How well do first-principles methods describe maricite NaMnPO4?

Density. Calculations give 3.47 g/cm³ with r²SCAN and 3.59 g/cm³ with r2SCAN+U. Experiment gives 3.41 g/cm³ (natrophilite, olivine type, measured specific gravity, natural mineral) and 3.47 g/cm³ (natrophilite, olivine type, calculated from X-ray cell).

Band gap. Calculations give 4.96 eV with HSE06, 3.14 eV with r²SCAN and 3.94 eV with r2SCAN+U. Measurements give 5.18 eV (powder, UV-vis absorption).

Volume. Calculations give 11.42 Å³/atom with r2SCAN+U and 11.82 Å³/atom with r²SCAN. In the lab it is 11.46 Å³/atom (diffraction).